First-principles data

1. orthorhombic IrS2 (iridium sulfide) [#62]: rVV10 energy of formation -0.44 eV per atom [measured: formation enthalpy = -144.8 kJ/mol, or -0.5003 eV/atom (298 K)]
2. monoclinic NbSe3 (niobium selenide) [#11]: DFT (LDA) net moment 0.00 μB per atom
3. monoclinic Sb2O5 [#15]: r2SCANh calculated band gap 2.31 eV [measured: Sb2O5 (phase not stated): band gap = 3.0 eV (anodic passive film on the metal)]
4. orthorhombic La4FeSb2S10 [#57]: DFT-r2SCAN volume 22.8 Å³ per atom [measured: volume = 22.43 Å³/atom (293 K, diffraction)]
5. monoclinic Ba2ZnSi2O7 [#15], r2SCAN-D4 optimized structure: DFT-r2SCAN (remark: of the electrons alone, at long wavelengths) refractive index 1.73, birefringence 0.0236
6. B3 BeTe: HSEsol bulk modulus 63 GPa [measured: bulk modulus = 66.8 GPa (zinc blende (B3), powder, 300 K)]
7. FeSiO3 [Pbca]: r2SCAN+rVV10 bulk modulus 102 GPa [measured: bulk modulus = 100 GPa (orthoferrosilite)]
8. distorted inverse spinel LiCuVO4: PBE0 (remark: of the electrons alone, at long wavelengths) refractive index 2.03, birefringence 0.213